C16H12I2 (R-3m): theory against experiment

Volume: measured: 11.92 Å³/atom (294 K, diffraction) | calculated: r2SCAN+rVV10 11.13 Å³/atom